tetragonal CaMgPt2Al (I-4m2) was studied in HSE06 (remark: without LO-TO splitting), where its highest optical phonon frequency at Γ equals 335 cm⁻¹.
Within r2SCAN, rhombohedral Li5Br4F (R-3m) (remark: without LO-TO splitting) is found to have a highest optical phonon frequency at Γ of 405 cm⁻¹.
Within PBEsol, monoclinic PbBiF5 (C2/c) (remark: without LO-TO splitting) is found to have a highest optical phonon frequency at Γ of 478 cm⁻¹.
rhombohedral Sc2InSe (R3m) was studied in HSE06 (remark: without LO-TO splitting), where its highest optical phonon frequency at Γ equals 270 cm⁻¹.
Within PBEsol, tetragonal SrMgPtGe2 (I-4m2) (remark: without LO-TO splitting) is found to have a highest optical phonon frequency at Γ of 287 cm⁻¹.
Ti6PdIn (Pm-3) was studied in PBEsol (remark: without LO-TO splitting), where its highest optical phonon frequency at Γ equals 304 cm⁻¹.
monoclinic Sr2Hf3O8 (C2/m) (at 1.5 GPa) was studied in r2SCAN (remark: without LO-TO splitting), where its highest optical phonon frequency at Γ equals 669 cm⁻¹.
Within SevenNet-0 (machine-learned potential), trigonal CaAl2Ge2 (P-3m1) (remark: without LO-TO splitting) is found to have a highest optical phonon frequency at Γ of 255 cm⁻¹.
Within PBEsol, tetragonal Rh2AlB2 (I4/mmm) (remark: without LO-TO splitting) is found to have a highest optical phonon frequency at Γ of 609 cm⁻¹.
trigonal Ge6SiC (P3m1) (-1.5% biaxial strain in the (0001) plane) was studied in r2SCAN (remark: without LO-TO splitting), where its highest optical phonon frequency at Γ equals 647 cm⁻¹.
Within PBEsol, NbRhSn (F-43m) (remark: without LO-TO splitting) is found to have a highest optical phonon frequency at Γ of 225 cm⁻¹.
tetragonal TaP (I4_1md) (-1.6% uniaxial strain along [110]) was studied in SG4 (remark: without LO-TO splitting), where its highest optical phonon frequency at Γ equals 413 cm⁻¹. Experiment gives unstrained TaP (I41md) a highest zone-centre phonon of 411 cm⁻¹ (single crystal, Raman at room temperature).
rhombohedral KHBr2 (R-3m) was studied in HSE06 (remark: without LO-TO splitting), where its highest optical phonon frequency at Γ equals 706 cm⁻¹.
Within rVV10, tetragonal Sc2PN (P4/mmm) (remark: without LO-TO splitting) is found to have a highest optical phonon frequency at Γ of 432 cm⁻¹.
Within LDA, CsRb2I3 (P-3m1) (remark: without LO-TO splitting) is found to have a highest optical phonon frequency at Γ of 101 cm⁻¹.
Within r2SCAN, Nb2Ta (C2/m) (+1.5% uniaxial strain along [100]) (remark: without LO-TO splitting) is found to have a highest optical phonon frequency at Γ of 191 cm⁻¹.